Calculated properties

According to r2SCAN+rVV10, La4ScGa3O12 [P-1] has a volume of 12.1 Å³/atom. According to PBEsol0, BeHg<sub>3</sub>TeS<sub>3</sub> [Amm2] has a computed minimum direct band gap of 1.385 eV and a median of the optical transition energies of 5.513 eV. According to DFT (r2SCAN), V2MoC2 [Cmc21] has a density of 7.164 g/cm³, a mean nearest-neighbour (NN) spacing of 2.032 Å, a lattice parameter a of 2.981 Å, a lattice constant b of 9.591 Å, a cell parameter along the c axis of 7.194 Å and a ⟨d<sub>NN</sub>⟩ (Mo site, 4-fold coordination) of 2.207 Å. At the SevenNet-l3i5 (machine-learned potential) level, BaY<sub>2</sub>S<sub>2</sub> [I4/mmm] (remark: doubtful: it relaxed to a cell whose proportions differ from the given one's by over 8%) shows a C11 of -355.7 GPa, a C12 of 504.8 GPa, a C13 of 31.16 GPa, a C33 of 84.57 GPa and a C44 of -3.91 GPa. According to hybrid DFT (HSE06), Mg<sub>2</sub>ZrTiO<sub>6</sub> [R3] (+3% biaxial strain in (11-20), no Poisson relaxation) has a computed minimum direct band gap of 5.295 eV and a median of the optical transition energies of 8.911 eV. According to optB86b-vdW, VGe2 [Pnma] has a D(E) averaged from about 0.4 eV below to about 0.4 eV above E<sub>F</sub> of 0.724 states/eV per atom. At the MS-B86bl level, ordered InP<sub>0.375</sub>Sb<sub>0.625</sub> [Cm] (Cm site ordering, fraction of unlike pairs = 29%) (remark: doubtful: it includes the strain energy of another functional's geometry) shows an E − E(Cm order, 54% unlike pairs) of 6.756 meV/atom. According to DFT (LDA), RhCo<sub>5</sub> [P-62m] has a computed electronic band gap of 0.00 eV. Experiment gives SnS2 (CdI2 type, P-3m1) at ambient pressure a smallest direct gap of 2.88 eV (single crystal, forbidden direct transitions, optical absorption). At the hybrid DFT (HSE06) level, tin disulfide [Fd-3m] (at 3 GPa) shows a computed minimum direct band gap of 2.219 eV and a harmonic average of the effective mass of holes over crystal directions of 0.725 m_e. When SrRuO3 (Pnma) is measured, the volume is 12.08 Å³/atom (diffraction). At the DFT (PBEsol) level, SRO [Imma] shows a volume of 11.9 Å³/atom. At the DFT (PBEsol) level, LaIr<sub>2</sub>Zn<sub>2</sub> [I4/mmm] shows a D(E) averaged from about 0.2 eV below to about 0.2 eV above E<sub>F</sub> of 0.443 states/eV per atom. According to DFT (PBEsol), MnPt<sub>4</sub>Ni<sub>4</sub> [I4/mmm] has a net spin moment of 0.73 μ_B/atom. According to r2SCAN+rVV10, La<sub>2</sub>Co<sub>2</sub>Ge [R-3m] has an E<sub>form</sub> of -0.21 eV atom⁻¹. According to HISS, SrPd<sub>2</sub>Sn<sub>2</sub> [P4/nmm] has a D(E) averaged from about 0.2 eV below to about 0.2 eV above E<sub>F</sub> of 0.380 states/eV per atom. According to BEEF-vdW, Zr<sub>3</sub>CrAl<sub>2</sub>C<sub>2</sub> [P3m1] has an E<sub>form</sub> of -0.49 eV atom⁻¹. According to MACE-MPA-0 (machine-learned potential), Fe<sub>4</sub>Ni<sub>3</sub>Pt<sub>2</sub> [Imm2] (remark: without LO-TO splitting) has a maximum zone-center phonon frequency (no LO-TO splitting) of 245 cm⁻¹.